formula; space group; system; measured; theory; remark; result
tetragonal ordered Al0.75Ga0.25N; P-4m2; -; Al0.75Ga0.25N (alloy, wurtzite, P63mc): band gap = 5.25 eV (film, 300 K, deep-UV photoluminescence); PBEsol; -; theoretical band gap 3.13 eV
D022 TiAl3; I4/mmm; at 3 GPa; -; r2SCAN; -; volume 15.3 Å³ per atom
cubic Na (elemental sodium); Im-3m; -0.5% equibiaxial strain in (110); unstrained Na (bcc, Im-3m): band gap = 0 eV (a metal, no gap); PBEsol; -; theoretical band gap 0.00 eV
cubic LaIn3; Pm-3m; -; -; PET-OMAD-S (machine-learned potential); -; "shear modulus (Hill average) 27.34 GPa; Young's modulus (Hill average) 70.91 GPa; elastic constant C11 89.32 GPa; elastic constant C12 42.53 GPa; elastic constant C44 30.35 GPa; Poisson's ratio (Hill average) 0.297"
hexagonal AgAl; P-6m2; -; -; PBEsol; -; "density of states within about 0.2 eV of the Fermi level 0.241 states/eV per atom; mean Fermi velocity 9.846 10⁵ m/s; shear modulus (Hill average) 36.19 GPa; Young's modulus (Hill average) 97.50 GPa; elastic constant C11 145.9 GPa; elastic constant C12 81.99 GPa"
face-centered cubic gold; -; -; C44 = 42.4 GPa (cubic, 298 K), Poisson's ratio = 0.42 (fcc, as drawn), longitudinal speed of sound = 3.251 km/s, transverse speed of sound = 1220 m/s, or 1.22 km/s, Debye temperature = 162 K (calorimetric, limit T to 0 K); LDA; -; "elastic constant C44 38.65 GPa; Poisson's ratio (Hill average) 0.437; longitudinal speed of sound in a polycrystal 3.426 km/s; transverse speed of sound in a polycrystal 1.144 km/s; elastic Debye temperature 152.1 K"
germanium-I; -; -; microindentation hardness = 7.644 GPa, longitudinal speed of sound = 5.41 km/s, transverse speed of sound = 3.1 km/s (293 K), Debye temperature = 374 K (diamond, 300 K); PBEsol; -; "Vickers hardness (empirical estimate) 7.272 GPa; longitudinal speed of sound in a polycrystal 4.998 km/s; transverse speed of sound in a polycrystal 3.018 km/s; elastic Debye temperature 350.3 K"
AlB2-type titanium diboride; P6/mmm; at a pressure of 4.5 GPa; TiB2 (P6/mmm) at ambient pressure: band gap = 0 eV (a metal, no gap); PBE; -; theoretical band gap 0.00 eV
tetragonal RbN3 (rubidium azide); P4/mmm; at a pressure of 8 GPa; -; PBE0; -; theoretical smallest direct gap 5.778 eV
rhombohedral AlBP2; R3m; -; -; PBEsol; -; "elastic constant C33 282.9 GPa; elastic constant C44 60.55 GPa; Poisson's ratio (Hill average) 0.228; Vickers hardness (empirical estimate) 10.83 GPa; longitudinal speed of sound in a polycrystal 8.824 km/s; transverse speed of sound in a polycrystal 5.237 km/s"
4H diamond (C); P63/mmc; -; C (diamond, Fd-3m): highest zone-centre phonon = 1332 cm⁻¹ (single crystal, T2g, Raman); PET-OMAD-S (machine-learned potential); without LO-TO splitting; top optical phonon 1296 cm⁻¹
KLiSe; P4/nmm; -; -; PET-MAD-S 1.6 (machine-learned potential); -; "mean lattice thermal conductivity at 300 K 3.600 W/(m K); lattice thermal conductivity across the c axis at 300 K 4.337 W/(m K); lattice thermal conductivity along the c axis at 300 K 2.127 W/(m K); mean lattice thermal conductivity at 300 K with a single isotope of each element 3.747 W/(m K)"
AlB2-type hafnium diboride; P6/mmm; at a pressure of 5 GPa; HfB2 (P6/mmm) at ambient pressure: shear modulus = 228 GPa, Young's modulus = 500 GPa (polycrystal); PBEsol; -; "density of states within about 0.2 eV of the Fermi level 0.099 states/eV per atom; shear modulus (Hill average) 266.9 GPa; Young's modulus (Hill average) 609.5 GPa; elastic constant C11 654.3 GPa; elastic constant C12 79.39 GPa; elastic constant C13 146.4 GPa"
KH; Fm-3m; -; -; PBEsol; -; "hole mass (harmonic mean over directions) 1.090 m_e; shear modulus (Hill average) 11.13 GPa; Young's modulus (Hill average) 26.70 GPa; elastic constant C11 32.12 GPa; elastic constant C12 6.13 GPa; elastic constant C44 10.04 GPa"
tetragonal Al3PAs2; I-4m2; -; -; vdW-DF-cx; without LO-TO splitting; top optical phonon 427 cm⁻¹
B3 beryllium selenide; -; -; -; PET-MAD-S 1.6 (machine-learned potential); -; volume 17.2 Å³ per atom
tetragonal ordered Mg0.5Zn0.5O; P4/mmm; sheared by +3% between the [001] and [100] axes; Mg0.5Zn0.5O (alloy, P63mc): band gap = 4.5 eV (film); HSE06@PBE; -; theoretical smallest direct gap 4.465 eV
tetragonal TiTaC2; P4/mmm; -; -; r2SCAN; -; "density of states within about 0.2 eV of the Fermi level 0.281 states/eV per atom; mean Fermi velocity 7.388 10⁵ m/s; shear modulus (Hill average) 230.2 GPa; Young's modulus (Hill average) 551.6 GPa; elastic constant C11 603.0 GPa; elastic constant C12 182.0 GPa"
TiRu2Ta; P4/mmm; -; -; WC; -; "density of states within about 0.2 eV of the Fermi level 0.844 states/eV per atom; mean Fermi velocity 3.397 10⁵ m/s"
AlB2-type zirconium boride; P6/mmm; -; -; PBEsol; without LO-TO splitting; top optical phonon 787 cm⁻¹
trigonal In2AlAs3; P3m1; -; -; PBE0; -; theoretical smallest direct gap 1.542 eV
alpha-Ti; P63/mmc; -2.4% biaxial strain in the (0001) plane; -; SevenNet-l3i5 (machine-learned potential); -; "energy relative to the unstrained cell 5.132 meV/atom; mean in-plane stress, positive in tension -1.948 GPa"
L12 LaPd3; Pm-3m; -; volume = 18.98 Å³/atom (diffraction); MACE-MPA-0 (machine-learned potential); -; volume 19.2 Å³ per atom
fluorite-type scandium(II) hydride; Fm-3m; -; volume = 9.12 Å³/atom (diffraction); PET-OMat-S (machine-learned potential); -; volume 9.1 Å³ per atom